Formula	Space group	Case	Functional	Remark	Result	observed
Al₂TeS	Fmmm	-	PET-MAD-S 1.6 (machine-learned potential)	-	ΔE_f -0.4 eV atom⁻¹	-
BiSbSe₃	-	ultrathin sheet	r2SCAN+D4	doubtful	ionization potential 5.9 eV	-
RuTiPb₂O₆	P4/mmm	-	GGA-PBE	-	mass density 8.758 g/cm³; average nearest-neighbor distance ⟨d_NN⟩ 2.135 Å; a-axis length 5.657 Å; unit-cell parameter c 3.906 Å; average of the 12 shortest interatomic distances from the Pb site 2.807 Å	-
PbGeAs2	R3m	-	rev-vdW-DF2	-	lowest zone-centre optic mode frequency (negative when imaginary) 33.65 cm-1	-
Ca₄PNbS₈	C2/m	-	GGA-PBE	-	mean atomic volume 23 A^3/atom	-
NiRh₂Fe	P-6m2	-	GGA-PBEsol	doubtful	average DOS within approximately ±0.2 eV of the Fermi level 1.781 states/eV per atom; Fermi-surface average of v_F 2.512 10⁵ m/s	-
TiGe2O6	C2	+2.25% biaxial strain in the (001) plane, other dimensions held	PBE0	-	calculated lowest direct band-gap energy E_dir 6.797 eV	-
hexagonal close-packed zirconium	-	+1% strain applied along the [0001] axis	r²SCAN	without LO-TO splitting	highest phonon wavenumber at q = 0 (without LO–TO splitting) 136 cm-1	-
AlAg	P-6m2	+2.4% axial strain along [0001] at fixed cross-section	GGA-PBEsol	doubtful	total energy per atom referenced to zero strain 5.537 meV/atom	-
K5NaS3	P-62m	-	PET-MAD-S 1.6+D3(BJ) (machine-learned potential)	-	lowest zone-centre optic mode frequency (negative when imaginary) -76.31 cm-1	-
SnSi₂GeO₈	P1	-	AM05	-	effective mass of electrons 0.68 m_e	-
ZrTiO₄	I-4m2	in the HfZrO₄ lattice	GW (G₀W₀@PBE)	-	calculated band gap E_g 3.5 eV	unstrained ZrTiO4 (alloy, Pbcn): band gap = 3.65 eV (diffuse reflectance at room temperature)
SnIn₂CuO₆	P-6m2	under biaxial strain of +0.5% in the (0001) plane	r²SCAN	-	a-axis length 3.555 Å; unit-cell parameter c 11.52 Å; mass density 6.687 g/cm³; average nearest-neighbor distance ⟨d_NN⟩ 2.014 Å; minimum distance from O to its nearest neighbors 1.920 Å; first-shell O bond distance (max.) 2.052 Å	-
PbZnSSe	P3m1	-	PET-MAD-S 1.6 (machine-learned potential)	-	incompressibility 21 GPa	-
SrSi₆N₈	Imm2	-	PET-OMat-S (machine-learned potential)	-	mean atomic volume 12 A^3/atom	volume = 11.64 Å³/atom (diffraction)
Ge2S3Se	P3m1	on the lattice of Ti2S3Se	rev-vdW-DF2	-	average DOS within approximately ±0.2 eV of the Fermi level 0.184 states/eV per atom	-
PbGe₇	I-42m	-	GFN1-xTB (tight binding)	without LO-TO splitting	highest phonon wavenumber at q = 0 (without LO–TO splitting) 218 cm-1	-
FeAlBi₂O₆	Amm2	-	MACE-MPA-0 (machine-learned potential)	-	lowest zone-centre optic mode frequency (negative when imaginary) 61.66 cm-1	-
W2MoReS8	P-6m2	-	GFN1-xTB (tight binding)	doubtful: it relaxed to a cell whose proportions differ from the given one's by over 8%	incompressibility 59 GPa	-
Cs2ScAgCl6	P4/mmm	-	PET-OMat-S (machine-learned potential)	-	elastic constant C44 9.43 GPa	-
CrF2	P21/c	-	r²SCAN	-	effective mass of electrons 2.52 m_e	-
GaAgSSe	C2	I212121 ordered phase	AM05	-	calculated band gap E_g 0.5 eV	GaAgSSe (alloy, I-42d): band gap = 2.33 eV (nanostructure, UV-vis absorption edge extrapolation)
SnSi₃O₈	P3m1	-	r²SCAN	doubtful: it includes the strain energy of another functional's geometry	ΔE_f -2.6 eV atom⁻¹	-
YSc2InN4	I4/mmm	-	GGA-PBEsol	-	effective mass of electrons 0.30 m_e	-
VHfO₄	Cmmm	+0.75% strain applied along the [001] axis	GGA-PBEsol	-	first-shell V bond distance (max.) 1.968 Å; average Poisson strain -0.277 %	-
AlW₄Ti₂Ta	P4/mmm	-	GGA-PBEsol	-	calculated band gap E_g 0.0 eV	-
Bi₂Sr₄O	I4/mmm	-	SevenNet-l3i5+D3(BJ) (machine-learned potential)	-	ΔE_f -1.5 eV atom⁻¹	-
TaTiO₄	Pmn2₁	under biaxial strain of -2% in the (100) plane	GGA-PBE	-	average DOS within approximately ±0.4 eV of the Fermi level 0.480 states/eV per atom; near-E_F spin polarization 40.82 %; max. atomic spin moment m_s 0.463 Bohr magnetons; total energy per atom referenced to zero strain 10.01 meV/atom; average in-plane normal stress (+ tensile, − compressive) -6.886 GPa	-
iron platinum	Pm-3m	in the FeNi lattice	GGA-PBE	-	average DOS within approximately ±0.2 eV of the Fermi level 1.312 states/eV per atom; Fermi-surface average of v_F 3.601 10⁵ m/s; max. atomic spin moment m_s 2.525 Bohr magnetons	unstrained FePt (CuAuI type, P4/mmm): ordered moment = 2.8 μB (for Fe, 300 K, atomically ordered)
BiSc₃O₆	R-3	R3 configuration, 12% heteroatomic pairs	MACE-MPA-0 (machine-learned potential)	-	mean atomic volume 13 A^3/atom	-
Al₈P₃As₅	Amm2	in the Ga₈P₃As₅ lattice	LDA	doubtful	effective mass of electrons 0.33 m_e	-
FeCo	Cmm2	under biaxial strain of +3% in the (010) plane	MACE-MPA-0 (machine-learned potential)	-	mean atomic volume 12 A^3/atom	unstrained FeCo (Pm-3m): volume = 11.66 Å³/atom (diffraction)